Simulation summary

| compound | space group | method | r2SCAN gap with SOC [eV] | experiment |
|---|---|---|---|---|
| LaY₂In₃Te₆ | C2/m, no. 12 | r²SCAN + spin-orbit coupling | 0.17 | - |
| SrAu₂F₁₂ | P-4m2, no. 115 | r²SCAN + spin-orbit coupling | 2.19 | - |
| Ca₇GeN₆ | Pbcn, no. 60 | r²SCAN + spin-orbit coupling | 2.25 | - |
| Rb₈O₃F₂ | C2/m, no. 12 | r²SCAN + spin-orbit coupling | 1.08 | - |
| Ag₂VO₂(AsO₄) | P-1, no. 2 | r²SCAN + spin-orbit coupling | 1.66 | - |
| Na₂Po | Fm-3m, no. 225 | r²SCAN + spin-orbit coupling | 1.20 | - |
| CsRbK₂Sb₂O₅ | Cm, no. 8 | r²SCAN + spin-orbit coupling | 3.28 | - |
| Sr₃CeTh₂As₆ | C2/m, no. 12 | r²SCAN + spin-orbit coupling | 0.58 | - |
| Ba2YTaO6 | Fm-3m | r²SCAN + spin-orbit coupling | 3.93 | band gap = 4.6 eV (powder, diffuse reflectance) |
| CsRb3Tl2F6 | C2/m | r²SCAN + spin-orbit coupling | 4.28 | - |
| Y₃Ag₄AsS₈ | R-3m, no. 166 | r²SCAN + spin-orbit coupling | 0.80 | - |
| SrPbTeO₆ | P-31c, no. 163 | r²SCAN + spin-orbit coupling | 2.33 | - |
| BaCu2Se2 | P-3m1 | r²SCAN + spin-orbit coupling | 0.89 | BaCu2Se2 (Pnma): band gap = 1.63 eV (diffuse reflectance) |
| LiYbAlF₆ | P-31c, no. 163 | r²SCAN + spin-orbit coupling | 0.00 | - |
| ordered OsAs₀.₅P₁.₅ | Pm, no. 6 | r²SCAN + spin-orbit coupling | 0.71 | - |
| CuSnSeF | P4/nmm, no. 129 | r²SCAN + spin-orbit coupling | 0.76 | - |
| C14H12MnNO3 | P-1 | r²SCAN + spin-orbit coupling | 2.95 | - |
| NaCuThS₃ | Cmcm, no. 63 | r²SCAN + spin-orbit coupling | 2.16 | - |
| ordered MgTe₀.₅Se₀.₅ | P3m1, no. 156 | r²SCAN + spin-orbit coupling | 2.19 | - |
| BaThWN₄ | P2₁/m, no. 11 | r²SCAN + spin-orbit coupling | 2.71 | - |
| AgCoPdO₄ | Imma, no. 74 | r²SCAN + spin-orbit coupling | 0.53 | - |
| Ge(N₂H₆)F₆·H₂O | Pnma, no. 62 | r²SCAN + spin-orbit coupling | 6.79 | - |
| BaCeMoN4 | P21/m | r²SCAN + spin-orbit coupling | 1.25 | - |
| SrCaTi2O6 | Pmc21 | r²SCAN + spin-orbit coupling | 2.75 | - |